Computed values

SrCu2GeSe4 [Ama2] / HSE06 / computed band gap 1.69 eV
natisite-type GeLi₂O₅Ti / HSE06 / computed lowest direct bandgap 5.85 eV
Co₂Lu [I4₁/amd] / r²SCAN / maximum local moment m_max 1.54 μ_B / saturation magnetization 0.60 T / absolute value of the spin polarization at E_F 66 % / min(E_non-FM) − E_FM 62 meV per magnetic atom
F₄HgPb [Fddd] / r²SCAN / rigidity modulus 18 GPa / modulus of elasticity in tension 50 GPa
Bi₂MgS₄ [R3̄m] / HSE06+D3 / magnetization M 0.00 μB per atom
CsBe3SeI5 [P21] / r²SCAN+rVV10 / D_calc 4.50 g/cm^3 / signed distance to the hull of all other phases (positive above) 41 meV per atom / cohesive energy E_c 3.16 eV per atom
NiMnO(AsO4) [C2/c] / r²SCAN+U / mean atomic volume 11.8 A^3/atom
K2Ni3S4 [Fddd] / r²SCAN / mean atomic volume 20.8 A^3/atom; vs measured: volume 20.80 Å³/atom (diffraction)
Br₄CsFe [Pnma] / r²SCAN+U+rVV10 / formation enthalpy -1.18 eV per atom
Al₈Mn₄Sc [I4/mmm] / r²SCAN / magnetization M 0.91 μB per atom
C₅Ti₃W₂ [R3̄m] / r²SCAN / formation enthalpy -0.69 eV per atom
double perovskite BiCs₂F₆Na, gap: HSE06 / the Bethe-Salpeter equation (on r²SCAN's bands, from HSE06's gap) / energy of the lowest optically active exciton (with E_g from HSE06) 4.60 eV
BiCdLi₅Sn [R3m] / PBE / D_calc 5.05 g/cm^3 / signed distance to the hull of all other phases (positive above) 14 meV per atom / cohesive energy E_c 2.23 eV per atom / N(E_F) 0.08 per eV per atom
Cs₂HgI₄ [P2₁] / PBE / formation enthalpy -1.07 eV per atom
BaCuTe₂ [P2₁/c] / r²SCAN+rVV10 / mean atomic volume 29.4 A^3/atom
KCu3O2 [R3m] / HSE06 / computed lowest direct bandgap 2.52 eV
AgSbTe2 [Fd-3m] / r²SCAN+rVV10 / formation enthalpy -0.10 eV per atom; vs measured: AgSbTe2 (Fm-3m): formation enthalpy -44.5 kJ/mol (298 K, EMF)
NdO₃Y [Cmc2₁] / r²SCAN / formation enthalpy -3.71 eV per atom
RbGeBr3 [R3m] / HSE06 / computed band gap 1.27 eV; vs measured: RbGeBr3 (perovskite): band gap 2.74 eV
AlIr₂Mn [P4/mmm] / r²SCAN / E(lowest collinear) − E(noncollinear) 6.5 meV per magnetic atom / energy lowering due to spin noncollinearity with the structure frozen 6.6 meV per magnetic atom / noncoplanar stabilization energy relative to the most stable coplanar or collinear spin configuration 0.0 meV per magnetic atom / energy gain of the lowest magnetic state found (collinear or noncollinear) over the trial's own order 6.5 meV per magnetic atom / angle between the closest noncollinear magnetic moments 72 degrees / net magnetization per magnetic atom after relaxation of the spin directions 0.00 μ_B
InLiPtTi [F4̄3m], start: HSE06 / GW (G0W0@HSE06) / computed band gap 1.21 eV
Ca₃Sb₃Y [C2] / HSE06 / computed lowest direct bandgap 1.07 eV
KAsS2 [Cc] / HSE06 / computed lowest direct bandgap 2.83 eV
ClEu₂F₂H [P3̄m1] / r²SCAN / computed band gap 0.95 eV
MnO₄RbV [P6₃] / PBE / mean atomic volume 18.5 A^3/atom
antifluorite Li₂S [Fm3̄m] / PBEsol / D_calc 1.69 g/cm^3; vs measured: density 1.63 g/cm³ (fluorite, X-ray)
Co₅Pt₁₃Sn₂ [P4/mmm] / PBE / D_calc 16.89 g/cm^3 / signed distance to the hull of all other phases (positive above) 34 meV per atom / cohesive energy E_c 5.33 eV per atom / N(E_F) 0.99 per eV per atom
trigonal Cl₆InNa₃ [P3̄1c] / PBE / mean atomic volume 26.9 A^3/atom
LuMo₂O₈Tl [P3̄m1] / HSE06 / computed lowest direct bandgap 5.08 eV
florenskyite (FePTi), spin-unpolarized / r²SCAN / formation enthalpy -0.96 eV per atom
As₆La₉Ni₂Sb₃ [R3̄m], spin-unpolarized / r²SCAN / D_calc 6.36 g/cm^3 / cohesive energy E_c 5.02 eV per atom / N(E_F) 0.15 per eV per atom
Li₂Mn₂OSe₂ [I4/mmm] / r²SCAN+rVV10 / mean atomic volume 16.4 A^3/atom